sodium oxide (110) (Fm-3m)/AlInN2 (100) (Pmc21) [wurtzite (11-20)] was studied in r2SCAN+rVV10 with HSE06 band edges, where its band offset VBM(Na2O) − VBM(AlInN2) equals -0.679 eV and its band offset CBM(Na2O) − CBM(AlInN2) equals 0.398 eV.
Within r2SCAN+rVV10, CaC2S2O6F6 [R-3] is found to have a formation energy per atom of -1.87 eV atom⁻¹.
Within r2SCAN+rVV10, potassium telluride (110) (Fm-3m)/gallium arsenide (110) (F-43m) is found to have a W_sep of 0.486 J/m2, a shortest distance across the interface of 2.88 angstrom and an interfacial dipole of -2.20 eV.
TaW [Cmmm] was studied in r²SCAN, where its bulk modulus equals 256 GPa.
Ga2SrO4 [P21/c] was studied in HSE06, where its theoretical bandgap energy equals 4.93 eV. In the lab, Ga2SrO4 (phase not stated) shows an optical gap of 4.7 eV (optical absorption).
Within r2SCAN with HSE06 band edges, Y3Ge5 on top of InGaAs2 (001) (remark: this method failed a lab check: a barrier's change between two contacts on one III–V crystal; this method failed a lab check: a barrier's change between two nitrides or other such compounds on Si or Ge) is found to have an electron barrier height of -0.475 eV and a hole barrier height of 0.994 eV.
Within r2SCAN+rVV10, niobium monoxide (110) (Pm-3m)/bismuth oxyselenide (103) (I4/mmm) (remark: this method failed a lab check: work of separation) is found to have a W_sep of 1.84 J/m2.
Within HSE06 + SOC, an In0.4375Ga0.5625As0.5P0.5/In0.4375Al0.5Ga0.0625As heterostructure, (001) orientation, at the in-plane lattice constant of In0.375Al0.625As is found to have a band offset CBM(In0.4375Al0.5Ga0.0625As) − CBM(In0.4375Ga0.5625As0.5P0.5) of 0.239 eV, a band offset VBM(In0.4375Ga0.5625As0.5P0.5) − VBM(In0.4375Al0.5Ga0.0625As) of 0.105 eV, a theoretical E_g(In0.4375Ga0.5625As0.5P0.5) of 1.13 eV and a theoretical E_g(In0.4375Al0.5Ga0.0625As) of 1.47 eV.
nickel disilicide (110) (Fm-3m)/Pt5Se4 (001) (P21/c) was studied in r2SCAN+rVV10, where its W_sep equals 1.60 J/m2, its shortest distance across the interface equals 2.47 angstrom and its V_CPD equals -0.630 eV.
a scandium monogermanide (001) (Cmcm)/tantalum(V) nitride (001) (Cmcm) Schottky contact was studied in r2SCAN+rVV10 with HSE06 band edges (remark: this method failed a lab check: a barrier's change between two metals on one substrate), where its electron barrier height equals 0.538 eV and its hole barrier height equals 1.70 eV.
Within a dielectric-dependent hybrid + SOC, a β-Ga0.75Al1.25O3/β-Ga1.75Al0.25O3 heterostructure, (010) orientation, at the in-plane lattice constant of β-Ga0.75Al1.25O3 (remark: this method failed a lab check: barrier for holes) is found to have a band offset VBM(β-Ga0.75Al1.25O3) − VBM(β-Ga1.75Al0.25O3) of -0.116 eV.
Cs2HgO2 (001) (I4/mmm)/gallium antimonide (100) (F-43m) was studied in r2SCAN+rVV10, where its W_sep equals 0.560 J/m2, its shortest distance across the interface equals 1.94 angstrom and its interfacial dipole equals -4.04 eV.
Na [Im-3m] was studied in r²SCAN, where its volume equals 37.7 Å^3/atom. In experiments on it, the volume is 37.71 Å³/atom (5 K, diffraction).
P63/mmc Mg(0001) on Fm-3m Rb2Se(110), fit 3 was studied in r2SCAN+rVV10 (remark: this method failed a lab check: work of separation), where its W_sep equals 0.455 J/m2.
MgI2 on MoSSe was studied in r2SCAN+rVV10 with HSE06 band edges (remark: this method failed a lab check: barrier for holes), where its band offset VBM(MoSSe) − VBM(MgI2) equals 1.19 eV.
aluminum (100) (Fm-3m)/InGaAs2 (100) (P-4m2) [zincblende (110)], coincidence cell 3 was studied in r2SCAN+rVV10 (remark: this method failed a lab check: work of separation), where its W_sep equals 1.04 J/m2.
monolayer platinum diselenide stacked on monolayer CdPSe3 was studied in HSE06 with r2SCAN's spin-orbit shift, where its theoretical E_g(CdPSe3) equals 2.37 eV and its theoretical E_g(PtSe2) equals 1.74 eV.
AlZnAu [F-43m] was studied in r²SCAN, where its bulk modulus equals 106 GPa.
Within r2SCAN+rVV10 with HSE06 band edges, R-3m KNdS2(10-14) on I4/mmm Ca4P2O(110) (remark: 4f levels left out) is found to have a band offset VBM(KNdS2) − VBM(Ca4P2O) of -2.13 eV and a band offset CBM(KNdS2) − CBM(Ca4P2O) of -1.10 eV.
Within r2SCAN+rVV10, magnesium germanium phosphide (110) (I-42d)/zirconium diselenide (0001) (P-3m1) is found to have a W_sep of 0.254 J/m2, a shortest distance across the interface of 2.93 angstrom and an interfacial dipole of -0.0487 eV.
Within r2SCAN+rVV10, Fdd2 Y3Ge5(001) on Fm-3m Pt(100) is found to have a W_sep of 4.85 J/m2, a shortest distance across the interface of 2.42 angstrom and a V_CPD of -1.53 eV.
titanium (10-11) (P63/mmc)/lutetium pyrosilicate (010) (C2/m), coincidence cell 4 was studied in r2SCAN+rVV10, where its shortest distance across the interface equals 2.01 angstrom and its interfacial dipole equals 2.40 eV.
silver copper sulfide (100) (Cmcm)/AgCd2GaS4 (010) (Pmn21) was studied in r2SCAN+rVV10, where its W_sep equals 0.687 J/m2, its shortest distance across the interface equals 2.23 angstrom and its interfacial dipole equals -0.306 eV.
a sodium (110) (Im-3m)/aluminum antimonide (110) (F-43m) Schottky contact was studied in r2SCAN+rVV10 with HSE06 band edges (remark: this method failed a lab check: a barrier's change between two metals on one substrate), where its electron barrier height equals 0.822 eV and its hole barrier height equals 0.732 eV.